tetragonal Pt2AuZn3 (space group P4/mmm), (110) surface plane, 6.0 Å film; r²SCAN; D(E) averaged from about 0.2 eV below to about 0.2 eV above EF 0.360 states/eV per atom
scheelite-type CaMoO4 (space group I41/a); DD-PBE0; computed maximum bandgap in the neighbourhood of the Fermi energy 6.064 eV; computed E_LUMO − E_HOMO 6.064 eV [expt.: band gap 4.76 eV (single crystal, optical absorption edge)]
tetragonal LaAuGa2Al4 (space group P4/mmm); PBEsol; D(E) averaged from about 0.4 eV below to about 0.4 eV above EF 0.260 states/eV per atom; polycrystalline shear modulus in the Voigt-Reuss-Hill approximation 42.27 GPa; VRH-averaged elastic modulus E 109.6 GPa; elastic tensor component C11 122.1 GPa; elastic tensor component C12 69.24 GPa; elastic tensor component C13 71.06 GPa
rhombohedral Fe6Si (space group R-3m), Ru(Fe) (next to 8 Fe), 1 in 24; OFR2 (remark: doubtful: it includes the strain energy of another functional's geometry); substitution energy 0.65 eV
hexagonal Sc2RuAl3 (space group P63/mmc), (10-10) surface plane, 4.6 Å film; HSE06; D(E) averaged from about 0.2 eV below to about 0.2 eV above EF 0.571 states/eV per atom
monoclinic SrWO4 (space group P2/c), (010) surface plane, 5.8 Å film; HSE06; computed minimum direct band gap 6.276 eV
Ba3SrNb2O9 (space group P-3m1), Lu substituting for Ba (12-fold site), 1 in 9; WC (remark: doubtful: it includes the strain energy of another functional's geometry); substitution energy 1.47 eV
PbZnTe2, sheet; PBEsol (remark: doubtful); ionization potential (IP) 5.58 eV
trigonal Rb2LiMnH6 (space group P-3m1); PBEsol; mean atomic volume 14.4 Å^3/atom
hexagonal YCo4Al (space group P-6m2), Ni(Co) (6-fold site), 1 in 24; PBEsol; D(E) averaged from about 0.4 eV below to about 0.4 eV above EF 1.119 states/eV per atom; spin polarization near EF -50.90 %; M_tot per cell 23.92 Bohr magnetons; largest single-site spin moment (m_max) 1.369 Bohr magnetons
tetragonal ordered AlP0.5As0.5 (space group P-4m2), neutral V(As), 32-atom cell; LDA (remark: doubtful: the moment doesn't fit the electron count, so bands are partly filled on this k-mesh); M_tot per cell 0.850 Bohr magnetons; largest single-site spin moment (m_max) 0.031 Bohr magnetons
cubic Cr4SnS8 (space group F-43m); HSE12s (remark: doubtful); computed band-gap energy 0.40 eV
Fe5Co5PtNi (space group Imm2), neutral Fe vacancy (site 4 of 5), 24-atom cell; r²SCAN; D(E) averaged from about 0.4 eV below to about 0.4 eV above EF 0.546 states/eV per atom; spin polarization near EF -55.35 %; M_tot per cell 46.42 Bohr magnetons; largest single-site spin moment (m_max) 3.199 Bohr magnetons
rhombohedral Ba3Y4O9 (space group R3); r²SCAN; cell parameter a 6.096 angstrom; unit-cell parameter c 25.44 angstrom [expt.: a = 6.11, c = 25.187 Å (293 K, X-ray and neutron powder diffraction)]
AlPSiS, neutral S-on-P antisite in a sheet, 48-atom cell; HSE06 (remark: doubtful: the cell's symmetry or starting geometry may have kept it from a lower structure); computed maximum bandgap in the neighbourhood of the Fermi energy 1.948 eV; M_tot per cell 1 Bohr magnetons; largest single-site spin moment (m_max) 0.063 Bohr magnetons
orthorhombic Ti2Ga (space group Cmcm), (001) surface plane, 6.8 Å film; mBEEF; electron work function 4.31 eV
tetragonal Zr5Ga3 (space group I4/mcm), (101) surface plane, 7.2 Å film; r²SCAN; surface energy γ 1.77 J/m^2
triclinic Cr3Se4 (space group P-1), Cr-site vanadium (site 1 of 2), 1 in 12; vdW-DF; D(E) averaged from about 0.4 eV below to about 0.4 eV above EF 0.374 states/eV per atom; spin polarization near EF 0.12 %; M_tot per cell 0.916 Bohr magnetons; largest single-site spin moment (m_max) 3.512 Bohr magnetons
monoclinic La2Ir2AlGa2 (space group Cm); PBEsol; longitudinal wave velocity of the polycrystalline aggregate 4.109 km/s; isotropic aggregate VS 2.088 km/s; Debye characteristic temperature from elastic data 256.0 K
monoclinic CrTi2Te4 (space group C2/m), (110) surface plane, 10.8 Å film; TASK (remark: doubtful); electron work function 4.67 eV
Y2NbIr3 (space group P63/mmc), Ta substituting for Nb, 1 in 6; r²SCAN+SOC; D(E) averaged from about 0.4 eV below to about 0.4 eV above EF 0.634 states/eV per atom
RbKBi2O4 (space group C2), (100) surface, 16.3 Å film; PBEsol; ionization potential (IP) 5.15 eV
orthorhombic ScMo5 (space group Cmmm), (100) surface plane, 11.1 Å film; HISS; computed band-gap energy 0.00 eV
tetragonal K3CrO8 (space group I-42m), neutral O(i), 24-atom cell; PBEsol; M_tot per cell 2 Bohr magnetons; largest single-site spin moment (m_max) 0.979 Bohr magnetons
A15 Nb3Ir, Lu(Nb), 2.08% Lu; r²SCAN; cell parameter a 5.156 angstrom; average of the 14 shortest interatomic distances from the doping site 3.029 angstrom; change in average atomic volume 0.407 %
GePbC (space group P-3m1), (11-20) surface, 5.8 Å film; PBEsol; electron work function 4.58 eV
tetragonal BaIrSnGe (space group P4/nmm); r²SCAN+D3(BJ); D(E) averaged from about 0.2 eV below to about 0.2 eV above EF 0.364 states/eV per atom
Ti5Co7 (space group P-3m1); r²SCAN (remark: doubtful; without LO-TO splitting); ω_max(Γ) 348 cm^-1
orthorhombic VRh2Pt (space group Ama2), neutral Rh(V), 32-atom cell, from the pure elements; PET-OMat-S (machine-learned potential); defect formation enthalpy ΔHf 2.02 eV
triclinic K2N2O5 (space group P1), neutral V(O) (site 5 of 5), 54-atom cell; SCAN+rVV10; M_tot per cell 2.002 Bohr magnetons; largest single-site spin moment (m_max) 0.915 Bohr magnetons
hexagonal Hf2PdP2 (space group P63/mmc), (10-10) surface plane, 13.5 Å film; HSE06; electron work function 3.79 eV
trigonal ordered AlAs0.5Sb0.5 (space group P3m1); PET-OMat-S+D3(BJ) (machine-learned potential); polycrystalline shear modulus in the Voigt-Reuss-Hill approximation 31.23 GPa; VRH-averaged elastic modulus E 80.15 GPa; elastic tensor component C11 105.2 GPa; elastic tensor component C12 43.50 GPa; elastic tensor component C13 32.80 GPa; elastic tensor component C33 126.1 GPa